| Compound | Space group | Case | lab value | Method | Remark | Result |
|---|---|---|---|---|---|---|
| F₂O₂SmY | #160 | - | - | SevenNet-0 (machine-learned potential) | - | average volume per atom 14.0 A^3/atom |
| Mg₂O₇Zn₅ | #160 | under an applied pressure of 16 GPa | - | DFT-LDA | - | calculated band gap 1.12 eV |
| GeBiSbTe4 | - | sheet | - | PET-OMAD-S (machine-learned potential) | - | lowest q = 0 optical phonon frequency ν_opt (minus sign if imaginary) 31.46 cm^-1 |
| TaWMoN3 | R3 | +1.5% biaxial strain in the (0001) plane | - | PET-MAD-S 1.6 (machine-learned potential) | - | average volume per atom 10.6 A^3/atom |
| ordered Mg₀.₅Zn₀.₅SnO₂ | #47 | - | - | GGA-PBE | doubtful: it relaxed to a cell whose proportions differ from the given one's by over 8% | DOS within ~0.2 eV of EF 0.274 states/eV per atom |
| ZnO | F-43m | +3.6% shear strain between [001] and [110] | unstrained ZnO (zinc blende, F-43m): band gap = 3.27 eV | r²SCANh | - | calculated band gap 1.99 eV |
| AgK₂Sb | #63 | - | AgK2Sb (C2221): volume = 33.97 Å³/atom (diffraction) | PET-OMAD-S (machine-learned potential) | - | average volume per atom 33.0 A^3/atom |
| Ba₂O₆SnTi | #123 | under biaxial strain of +3% in the (110) plane, other dimensions fixed | - | GGA-PBEsol | - | average in-plane stress (tensile positive) 9.737 GPa |
| ZrGeSi2O8 | C2 | - | - | SevenNet-0 (machine-learned potential) | - | average volume per atom 18.5 A^3/atom |
| NaFeAsO4 | Pnma | - | - | SevenNet-0 (machine-learned potential) | not the ground state | modulus of rigidity (Hill average) 25.75 GPa; modulus of elasticity (Hill average) 68.44 GPa; Poisson's ratio from the Hill-averaged bulk and shear moduli 0.329; vL (polycrystal) 5.044 km/s; shear sound speed (polycrystalline) 2.545 km/s; elastic Debye temperature θD 361.4 K |
| Cd₆SeTe₅ | #8 | - | - | PET-MAD-S 1.6 (machine-learned potential) | without LO-TO splitting | highest-frequency Γ mode without LO–TO splitting 164 cm^-1 |
| Al₂CoRu | #123 | - | - | GGA-PBEsol | - | lowest q = 0 optical phonon frequency ν_opt (minus sign if imaginary) 183.2 cm^-1 |
| bismuth iron oxide | #161 | (0001) in-plane biaxial strain of -0.5% | BiFeO3 (perovskite): saturation moment per atom = 0.01 μB (in a saturating field, 5 K, weak ferromagnetism of canted antiferromagnet, epitaxial film, SQUID magnetometry) | revTPSS | not the ground state | net spin moment 0.66 Bohr magnetons per atom |
| AlLa₂O₆Sc | #225 | - | - | GGA-PBEsol | - | volumetric mass density 6.278 g cm⁻³; ⟨dNN⟩ 2.061 Å; unit-cell parameter a 7.784 Å; ⟨d⟩ from the Sc site to its 6 NNs 2.024 Å |
| B₄N₃P | #166 | [11̄00]–[112̄0] shear strain: +4.5% | - | r²SCAN+D3(BJ) | doubtful | hole effective mass mh* harmonically averaged over directions 1.042 m_e |
| rock-salt LiBr | Fm-3m | - | band gap = 7.6 eV (NaCl structure) | PBE0@PBE | - | calculated Eg (direct) 7.067 eV |
| ordered Sn₀.₅Si₀.₂₅Ge₀.₂₅Se₂ | - | sheet, in-plane strain: +4.8%, biaxial | - | r²SCAN+rVV10 | - | conduction band minimum below the vacuum level 6.04 eV |
| GeN₄Si₂ | #11 | (001) in-plane biaxial strain of +1.6% | - | GGA-PBE | - | hole effective mass mh* harmonically averaged over directions 1.118 m_e; average in-plane stress (tensile positive) 6.207 GPa |
| Ge₂Ni₂Pt₃Si₃ | #65 | - | - | DFT-LDA | - | average volume per atom 14.2 A^3/atom |
| Bi₂Sn₃ | #164 | - | - | GGA-PBE | - | E_f 0.10 eV/atom |
| cubic Sr2NiWO6 | Fm-3m | - | Sr2NiWO6 (I4/m): volume = 12.22 Å³/atom (diffraction) | GGA-PBEsol | - | average volume per atom 12.1 A^3/atom |
| Mo₃N₄Ta | #12 | - | - | PET-OMAD-S (machine-learned potential) | - | E_f -0.76 eV/atom |
| ordered W₀.₅Mo₀.₅S₁.₂₅Se₀.₇₅ | #156 | - | - | vdW-DF-cx | doubtful: it includes the strain energy of another functional's geometry | E_f -0.86 eV/atom |
| BeBrF | #46 | - | - | PBE+D3(BJ) | - | volumetric mass density 2.773 g cm⁻³; ⟨dNN⟩ 1.779 Å; unit-cell parameter a 4.804 Å; lattice parameter b 5.927 Å; c-axis lattice parameter 9.077 Å; ⟨d⟩ from the F site to its 2 NNs 1.567 Å |
| ordered Na₀.₅Li₀.₅Ta₀.₅Nb₀.₅O₃ | #146 | (0001) in-plane biaxial strain of -0.75% | - | r²SCAN | - | calculated band gap 3.50 eV |
| IrNi₃Si₄ | #6 | - | - | GGA-PBE | - | DOS within ~0.2 eV of EF 0.276 states/eV per atom |
| CGe₃Si₃Sn | #160 | - | - | PET-OMat-S (machine-learned potential) | - | E_f 0.27 eV/atom |
| Ba₂O₉SrTi₃ | #6 | (001) in-plane biaxial strain of -1.2% | - | rigid-ion Morse (force field) | doubtful | average volume per atom 12.4 A^3/atom |
| cotunnite-type zirconium(IV) oxide | #62 | - | ZrO2 (monoclinic, P21/c): formation enthalpy = -261.5 kcal/mol, or -3.78 eV/atom (298 K) | GGA-PBEsol | - | E_f -3.48 eV/atom |
| Si5C3 | Pm | at 12 GPa | - | PBEsol+D3 | - | calculated band gap 0.00 eV |
| Al₂BGaN₄ | #6 | - | - | revPBE+D3(BJ) | - | hole effective mass mh* harmonically averaged over directions 0.608 m_e |
| Mg₂N₂Sr | #164 | (0001) in-plane biaxial strain of -2.4% | - | PBE0 | - | calculated Eg (direct) 3.532 eV |